Ru3FeHf4 (Pmmm) by DFT (r2SCAN) (remark: metallic, and in good metals electrons carry most of the heat) => B/G 1.92, longitudinal sound velocity 4.95 km s⁻¹, shear-wave speed c_s 2.75 km s⁻¹, average sound speed v_avg 3.06 km s⁻¹, T_Debye 357 K, minimal lattice thermal conductivity (k_min) 0.89 W/(m K)
Tl2Pt3 (P63/mmc) by DFT (r2SCAN) (remark: metallic, and in good metals electrons carry most of the heat) => B/G 2.63, longitudinal sound velocity 3.40 km s⁻¹, shear-wave speed c_s 1.71 km s⁻¹, average sound speed v_avg 1.91 km s⁻¹, T_Debye 211 K, minimal lattice thermal conductivity (k_min) 0.52 W/(m K); vs lab value: Debye temperature 218 K (hexagonal Tl2Pt3 type, single crystal, calorimetric, low-temperature heat capacity)
Al4Ta2C5 (R-3m) by DFT (r2SCAN) (remark: metallic, and in good metals electrons carry most of the heat) => B/G 1.45, longitudinal sound velocity 7.73 km s⁻¹, shear-wave speed c_s 4.63 km s⁻¹, average sound speed v_avg 5.13 km s⁻¹, T_Debye 682 K, minimal lattice thermal conductivity (k_min) 1.9 W/(m K)
Li2Po (Fm-3m) by r²SCAN+rVV10 => B/G 1.43, longitudinal sound velocity 3.07 km s⁻¹, shear-wave speed c_s 1.85 km s⁻¹, average sound speed v_avg 2.04 km s⁻¹, T_Debye 209 K, minimal lattice thermal conductivity (k_min) 0.44 W/(m K)